RbBaGaTe$_{3}$ in Cmcm, orthorhombic by r2SCAN+rVV10 → atomic volume 39.9 Å³/atom
Ag$_{6}$GaSn in P4/mmm, tetragonal by r²SCAN → atomic volume 17.9 Å³/atom
AcZn$_{2}$AlSi in Imm2, orthorhombic by r²SCAN → atomic volume 20.3 Å³/atom
CuGaRhO$_{4}$ in P4$_{1}$22, tetragonal by r²SCAN → atomic volume 10.6 Å³/atom
Tl$_{9}$BiTe$_{6}$ in I4/m, tetragonal by r2SCAN+rVV10 → atomic volume 32.4 Å³/atom
Y$_{3}$In$_{2}$Al in Cmmm, orthorhombic by r²SCAN → atomic volume 25.5 Å³/atom
tetragonal Cs$_{2}$AgF$_{4}$ by r²SCAN → atomic volume 20.9 Å³/atom [measured: volume 21.27 Å³/atom (diffraction)]
RbKTcCl$_{6}$ in P-31c, trigonal by r2SCAN+rVV10 → atomic volume 31.1 Å³/atom
KCd$_{2}$GaO$_{4}$ in I-42m, tetragonal by r²SCAN → atomic volume 14.8 Å³/atom
La2GeBi in Cmcm by r2SCAN+rVV10 → atomic volume 31.8 Å³/atom
NdGa6 in P4/nbm by r²SCAN → atomic volume 19.6 Å³/atom
MnPt5Zn4 in P4/mmm by r²SCAN → atomic volume 14.3 Å³/atom
Gd2Mn3Sb4S12 in P-1 by r²SCAN → atomic volume 22.0 Å³/atom [measured: Gd2Mn3Sb4S12 (C2/m): volume 22.04 Å³/atom (293 K, diffraction)]
Sr$_{3}$Er$_{2}$UAs$_{6}$ in C2/m, monoclinic by r2SCAN+rVV10 → atomic volume 26.7 Å³/atom
Pd2ScF8 in C2/m by r²SCAN → atomic volume 13.4 Å³/atom
Li$_{2}$DyYS$_{4}$ in P2/m, monoclinic by r²SCAN → atomic volume 20.4 Å³/atom
rutile vanadium dioxide by r2SCAN+U → atomic volume 9.9 Å³/atom [measured: volume 9.77 Å³/atom (diffraction)]
SnGe2F6 in C2/c by r2SCAN+rVV10 → atomic volume 15.9 Å³/atom
Ra2PuS6 in P42/nmc by r2SCAN+rVV10 → atomic volume 26.9 Å³/atom
Cu2UBr6 in C2/c by r2SCAN+rVV10 → atomic volume 29.1 Å³/atom
MnNiSi in P21/m by r²SCAN → atomic volume 12.1 Å³/atom
AgSnSbS$_{4}$ in Imma, orthorhombic by r²SCAN → atomic volume 23.9 Å³/atom
BaCa$_{3}$Ag$_{2}$ in C2/m, monoclinic by r²SCAN → atomic volume 35.2 Å³/atom
Sr$_{4}$SnBiO in Cmcm, orthorhombic by r2SCAN+rVV10 → atomic volume 31.1 Å³/atom